Calculated properties

silver cyanate [P2₁/m]
functional: HSE
theoretical minimum vertical gap between the valence and conduction bands: 4.61 eV

AsAuSr₂ [Fm-3m]
functional: HSE
theoretical Eg: 0.80 eV

lithium boron nitride [P4₂/mnm]
functional: r²SCAN
electron band mass: 0.75 m0

CaZn₂ [P6/mmm]
functional: r²SCAN
solar absorptance αs (flat surface): 23 %
plasmonic quality factor −ε1/ε2 at 555 nm: 1.84
reflectance at 555 nm: 67 %
luminous transmittance in daylight (10 nm film): 48 %
difference in reflectivity between polarization directions at a wavelength of 555 nm: 54 points
middle principal plasma frequency normalised by the highest: 1

KLiAl2Sb2 [P-6m2]
functional: r2SCAN+rVV10
net magnetic moment μ: 0.00 μB per atom

cubic perovskite CaMoO₃ [Pm-3m]
functional: r²SCAN
net magnetic moment μ: 0.00 μB per atom

As₂Ge₂K [R-3m]
functional: r2SCAN+rVV10
mean atomic volume: 25.6 Å³/atom

BaSrTi2O6 [Cm]
functional: HSE
theoretical minimum vertical gap between the valence and conduction bands: 3.97 eV
experimental value: BaSrTi2O6 (alloy, Pm-3m): smallest direct gap 3.96 eV (film, optical transmittance)

AgCdO₄V [Cmcm]
functional: r²SCAN
net magnetic moment μ: 0.00 μB per atom

lithium calcium germanate [I-42m]
functional: G₀W₀@r2SCAN (with r2SCAN's spin-orbit coupling added)
theoretical energy of the minimum direct gap above Eg in G₀W₀ with SO coupling: 0.05 eV

Cl₂O₅W₂ [Cmm2]
functional: r2SCAN with spin-orbit coupling
valence-band-edge spin splitting calculated with r²SCAN: 4 meV
CBM spin splitting (r2SCAN): 2 meV
αR (CBM, r2SCAN): 0.14 eV Å
fraction of the CBM spin texture along a single axis (r2SCAN): 99 %
r2SCAN overall share of conduction-band-edge spins along a single axis: 99 %

HgBC4N4 [R-3]
functional: HSE
theoretical Eg: 5.61 eV

SrH2 [Fm-3m], temperature: 300, carriers: holes, doping: 19
functional: AMSET in r2SCAN with spin-orbit coupling
hole mobility at 300 K (AMSET): 1144 cm² V⁻¹ s⁻¹
AMSET thermopower at 300 K for 10¹⁹ cm⁻³ hole doping: 180 μV/K
AMSET-calculated p-type power factor maximized over carrier concentration at 300 K: 9.5 μW/(cm K²)

HgNbO₃ [P2₁/c]
functional: HSE
theoretical minimum vertical gap between the valence and conduction bands: 3.11 eV

H₄Li₂Mg [I4/mmm]
functional: r2SCAN+rVV10
orientation-averaged dn/dp: 5.83 10⁻³ per GPa
maximum stress-optic coefficient: 19.14 per TPa
maximum acousto-optic figure of merit M2 for longitudinal waves: 2.54 10⁻¹⁵ s³/kg
highest value of the Brillouin figure n⁷p²/(ρv): 278 10⁻⁹ m² s/kg

silica [Cc]
functional: r2SCAN+rVV10
volumetric mass density: 2.31 g/cm3
ΔE vs. competing phases: 23 meV per atom
cohesive energy per atom: 6.54 eV/atom
experimental value: density 2.3 g/cm³ (tridymite); SiO2 (phase not stated): cohesive energy 445.8 kcal/mol (crystalline)